Within PBE, a (100)-oriented TiWO5 surface (space group Pmn21) (3.8-Å-thick slab) is found to have a mean distance to the nearest neighbour of 1.779 Å, a distance between the film's outermost nuclei of 3.143 Å and a shortest distance between two atoms of 1.716 Å. Mo_i^{0} in NbMoTe4 (space group P-6m2) (supercell of 24 atoms) was studied in rVV10, where its largest shift of a host atom equals 0.419 Å. Within PBEsol, the (100) surface of WMo (space group C2/m) (4.4 Å film) is found to have a work function of 4.55 eV. a (11-20)-oriented GaAlPSb surface (space group R3m) (4.1-Å-thick slab) was studied in PBEsol, where its mean distance to the nearest neighbour equals 2.382 Å, its distance between the film's outermost nuclei equals 3.001 Å and its shortest distance between two atoms equals 2.290 Å. a (110)-oriented NaFeF3 surface (space group Cmcm) (12.1-Å-thick slab) was studied in PBE, where its surface energy equals 0.43 J/m². a (001)-oriented rutile HfO2 surface (11.2-Å-thick slab) was studied in RPBE, where its ionization energy equals 5.06 eV. A sheet of SnO (space group Pmn21) (2 layers) was studied in LDA (remark: doubtful), where its hole mass (harmonic mean over directions) equals 3.140 m_e. Within PBE, V_I^{0} in Li2HgI4 (space group P-42m) (supercell of 28 atoms) is found to have a mean outward shift of the defect site's first shell of neighbours of 0.572 Å and a largest shift of a host atom of 0.753 Å. Within PET-MAD-S 1.6 (machine-learned potential), Ca_La in LaB6 (space group Pm-3m) (substitution level 1/8) is found to have a substitution energy of 0.65 eV. Bi2Sb2Se3Te3 (space group Pm) was studied in r2SCAN+D4, where its calculated band gap equals 0.47 eV. Within PBE+D3(BJ), a (001)-oriented AuIn4 surface (space group Ccce) (12.8-Å-thick slab) is found to have a calculated band gap of 0.00 eV. RuTeSe (space group P213) was studied in PET-OMat-S (machine-learned potential), where its volume equals 20.2 Å³ per atom. Within r2SCAN, Ga_Mg in BaMgMnO3 (space group C2) (substitution level 1/6) (remark: doubtful: it includes the strain energy of another functional's geometry) is found to have a substitution energy of 3.86 eV. Within SevenNet-0 (machine-learned potential), the (110) surface of RuIrGeSi (space group P4mm) (10.3 Å film) is found to have a surface energy of 0.97 J/m². Within r2SCAN+rVV10, W3MoS4Te4 (space group Pm) is found to have a density of states within about 0.4 eV of the Fermi level of 0.275 states/eV per atom. Pb substituting for In (next to 4 P) in In2Ga2P3As (space group R3m) (1 in 8) was studied in PET-MAD-S 1.6 (machine-learned potential), where its substitution energy equals 1.48 eV. Within rev-vdW-DF2, a freestanding sheet of α-GeSe (space group Pnma) (2 monolayers) is found to have an ionization energy of 4.76 eV. As measured, GeSe (orthorhombic (GeS-type, Pnma)) has an ionisation energy of 5.47 eV (photoemission). PdCuIn4 (space group I422) was studied in PBE, where its volume equals 20.7 Å³ per atom. As_S (site 3 of 3) in Mo2S3Se (space group P3m1) (substitution level 1/12) was studied in PBE+D3(BJ), where its calculated widest gap near the Fermi level equals 0.503 eV and its calculated gap between filled and empty levels equals 0.000 eV. Experiment gives Mo2S3Se (alloy, P63/mmc) an optical gap of 1.79 eV (1 layer, photoluminescence). Within HSE06@PBE, W2SSe3 (space group P2/m) is found to have a calculated band gap of 1.24 eV. Within PET-OMat-S (machine-learned potential), SnPbGeSi3N8 (space group Pm) is found to have a highest zone-centre vibration of the computed cell of 966.2 cm⁻¹ and an energy of mixing from Sn2GeSi3N8 and Pb2GeSi3N8 in the Pm structure of 5.462 meV/atom. Nb_Mo (site 1 of 4) in TiMo7 (space group Cmmm) (x_Nb = 14.3%) was studied in PBEsol, where its density of states within about 0.4 eV of the Fermi level equals 0.627 states/eV per atom. a (11-20)-oriented Pb5SSe2Te2 surface (space group R3m) (8.8-Å-thick slab) was studied in RPBE, where its electron affinity equals 3.53 eV. The (010) surface of Fe3Co2Ni (space group Cmmm) (17.5 Å film) was studied in PET-OMat-S (machine-learned potential), where its surface energy equals 2.36 J/m². Within PBEsol, a (100)-oriented InGa2P3 surface (space group I-4m2) (7.9-Å-thick slab) is found to have an ionization energy of 5.21 eV. Within TPSS, a freestanding sheet of 2H-SnS2 (2 monolayers) is found to have an ionization energy of 6.79 eV. As measured, SnS2 (P-3m1) has an ionisation energy of 6.44 eV (single crystal, 300 K, slight surface contamination, possible band bending, XPS). PtS2 (space group P-3m1) was studied in PBE+D3(BJ), where its volume equals 17.2 Å³ per atom. In the lab, PtS2 (P-3m1) shows a volume of 18.26 Å³/atom (diffraction). a (100)-oriented Pt2GeSi surface (space group Pmn21) (7.3-Å-thick slab) was studied in rev-vdW-DF2, where its density of states within about 0.2 eV of the Fermi level equals 0.442 states/eV per atom. Within rev-vdW-DF2, a sheet of TiSnSe4 (space group C2/m) (2 layers) (remark: doubtful) is found to have a cleavage energy of 0.34 J/m². AlCo3 (space group Pm-3m) was studied in PBE, where its density of states within about 0.4 eV of the Fermi level equals 1.459 states/eV per atom, its spin polarisation near the Fermi level equals -52.81 % and its largest spin moment on one atom equals 1.158 μB. A neutral As-on-In antisite (site 2 of 2) in In2Ga2AsSb3 (space group R3m) (32-atom cell) was studied in r2SCAN, where its mean outward shift of the defect site's first shell of neighbours equals -0.005 Å and its largest shift of a host atom equals 0.043 Å. cubic perovskite BaRuO3 (space group Pm-3m) was studied in RPBE, where its magnetic moment equals 0.36 μB per atom. When it is measured, the saturation moment per atom is 0.16 μB (3C cubic perovskite).